First-principles data

| compound | space group | system | method | remark | result | expt. |
|---|---|---|---|---|---|---|
| 2H-tungsten disulfide | No. 194 | - | rVV10 | - | computed smallest direct gap 1.698 eV | smallest direct gap 1.98 eV (300 K, A exciton transition energy, exciton binding not added) |
| Mg2AsI | R3m | - | GW (G0W0 from PBE) | - | computed smallest direct gap 1.676 eV | - |
| cubic ZrO2 | Fm-3m | - | rSCAN | - | volume 11 Å³ per atom | volume 10.99 Å³/atom (diffraction) |
| monoclinic NaO3Cl | No. 11 | - | PBEsol+D3(BJ) | doubtful | hole mass (harmonic mean over directions) 2.777 m_e | - |
| rhombohedral PdCo5 | No. 155 | - | LDA | doubtful: it includes the strain energy of another functional's geometry | energy of formation 0.1 eV per atom | - |
| Ga3AlN4 | Pm | +4.5% shear strain between [010] and [001] | r²SCAN | - | hole mass (harmonic mean over directions) 0.570 m_e | - |
| monoclinic ordered NbAs0.25P0.75 | No. 5 | -3% uniaxial strain along [010] | GGA-PBE | - | volume 16 Å³ per atom | - |
| In2SnO5 | Pnma | - | GGA-PBE | - | hole mass (harmonic mean over directions) 1.387 m_e | - |
| rock-salt KBr | Fm-3m | at 2 GPa | LDA | - | hole mass (harmonic mean over directions) 0.965 m_e | - |
| tetragonal Al2NiRu | No. 123 | -2% biaxial strain in the (110) plane | GGA-PBE | - | density of states within about 0.2 eV of the Fermi level 0.344 states/eV per atom; mean Fermi velocity 5.370 10⁵ m/s | - |
| orthorhombic silicon disulfide | - | -2.25% uniaxial strain along [010], other dimensions held | PBE+D3(BJ) | - | mean distance to the nearest neighbour 2.139 Å; shortest distance from Si to its first shell of neighbours 2.139 Å; longest distance from Si to its first shell of neighbours 2.139 Å | - |
| LaCrSi2O7 | Cmme | - | PBE+U | - | largest spin moment on one atom 2.890 μB | - |
| MgSiTa2O8 | P2 | - | HSE | - | computed band gap 5.0 eV | - |
| monoclinic ordered Hf0.5Ti0.5O2 | No. 11 | - | GGA-PBE | - | energy of formation -3.2 eV per atom | HfTiO4 (orthorhombic alpha-PbO2 type, disordered, Pbcn): formation enthalpy -2034 kJ/mol (powder, 298 K, oxide-melt solution calorimetry with tabulated oxide enthalpies) |
| hexagonal ordered Zr0.5Ti0.5N | No. 187 | - | PET-OMat-S (machine-learned potential) | - | volume 11 Å³ per atom | - |
| Na2Ti2Sb2O | I4/mmm | -1.2% biaxial strain in the (001) plane | MACE-MPA-0 (machine-learned potential) | - | volume 20 Å³ per atom | unstrained Na2Ti2Sb2O (I4/mmm): volume 20.40 Å³/atom (diffraction) |
| SnZrS4 | - | 2D sheet | HSE | - | electron affinity 6.1 eV | - |
| hexagonal HgCsSb | No. 194 | - | GGA-PBE | - | bulk modulus 19 GPa | - |
| hexagonal NbSbBr | No. 187 | +1% biaxial strain in the (0001) plane | rev-vdW-DF2 | - | volume 24 Å³ per atom | - |
| CsCl-type RuTi | - | - | r2SCAN+rVV10 | - | density of states within about 0.2 eV of the Fermi level 0.221 states/eV per atom; mean Fermi velocity 7.528 10⁵ m/s | - |
| In2Ga3P4As | Imm2 | - | GGA-PBE | - | hole mass (harmonic mean over directions) 0.127 m_e | - |
| monoclinic ordered Sc0.75In0.25N | No. 12 | C2/m order with 42% unlike pairs | r²SCAN | - | energy relative to the C2/m order with 46% unlike pairs 3.119 meV/atom | - |
| CsPt2Te3 | R-3m | - | r²SCAN | - | volume 34 Å³ per atom | - |
| ZrHfS4 | P-4m2 | - | PW91 | - | computed smallest direct gap 0.869 eV | - |
| Li3VO4 | Pmn21 | -0.75% biaxial strain in the (001) plane | GGA-PBEsol | without LO-TO splitting | top optical phonon 846 cm⁻¹ | unstrained Li3VO4 (Pmn21): highest zone-centre phonon 884 cm⁻¹ (powder, infrared absorption) |
| zinc-blende GaSb | F-43m | - | LDA | without LO-TO splitting | top optical phonon 230 cm⁻¹ | highest zone-centre phonon 226 cm⁻¹ (by Raman scattering, on a bulk sample) |
| rhombohedral ordered ZnS0.5Se0.5 | No. 160 | +1.2% uniaxial strain along [0001] | GGA-PBEsol | - | mean transverse strain -0.297 % | - |
| rhombohedral ordered As2S1.5Te1.5 | No. 160 | - | PBE+D3(BJ) | - | volume 23 Å³ per atom | - |
| tetragonal LaSb (lanthanum antimonide) | No. 139 | on the lattice of NdSb | GGA-PBEsol | - | density of states within about 0.4 eV of the Fermi level 0.215 states/eV per atom | - |
| vacancy-ordered double perovskite cesium tin(IV) iodide | - | -2% uniaxial strain along [001] | GGA-PBEsol | without LO-TO splitting | top optical phonon 159 cm⁻¹ | - |
| Cr | Im-3m | - | SevenNet-l3i5 (machine-learned potential) | - | bulk modulus 256 GPa | bulk modulus 162 GPa (bcc, 298 K, from elastic constants) |
| orthorhombic Al4P2BiSb | No. 25 | -1.2% uniaxial strain along [010] | GGA-PBEsol | without LO-TO splitting | top optical phonon 384 cm⁻¹ | - |